First-principles data

HSE06 run on Fe2Co2Ni5Au3 [Cm] finished: net spin moment = 1.28 Bohr magnetons per atom
LAK run on LaCrO3 [Pnma] (remark: not the ground state) finished: net spin moment = 0.60 Bohr magnetons per atom
PBEsol run on MnCo2Al [Fm-3m], -0.8% (110) biaxial strain finished: net spin moment = 1.00 Bohr magnetons per atom [experiment: unstrained MnCo2Al (Fm-3m): saturation moment per atom = 1.018 μB]
v2-sregTM run on ZrCo5NiGe6 [Cmm2], +1% biaxial strain in the (010) plane finished: net spin moment = 0.04 Bohr magnetons per atom
HISS run on Fe5Al3 [Cmmm], under uniaxial strain of +0.75% in the [001] direction (remark: doubtful: the cells may be in different spin or electronic states, so their differences needn't come from the stated change) finished: net spin moment = 1.51 Bohr magnetons per atom
WC run on FeCo2Ga [Fm-3m] finished: net spin moment = 1.25 Bohr magnetons per atom [experiment: saturation moment per atom = 1.26 μB]
SOGGA11 run on MnCo2Zn [R-3m] (remark: not the ground state; doubtful) finished: net spin moment = 0.00 Bohr magnetons per atom
HSE06 run on MgMnF6 [P312] finished: net spin moment = 0.38 Bohr magnetons per atom
HSE06 run on Mn2Ir2Co2GaSi [P-4m2], +0.75% (001) biaxial strain finished: net spin moment = 1.25 Bohr magnetons per atom
HSE06 run on NiCo6Ge [P-6m2], +1.5% biaxial strain parallel to (0001), zero out-of-plane strain finished: net spin moment = 1.53 Bohr magnetons per atom
LDA run on ScFeO3 [R-3c] finished: net spin moment = 0.20 Bohr magnetons per atom
PBEsol+D3(BJ)-ATM run on CsUZrTe5 [Pmma], +2.25% [001]/[010] shear strain (remark: doubtful) finished: net spin moment = 0.21 Bohr magnetons per atom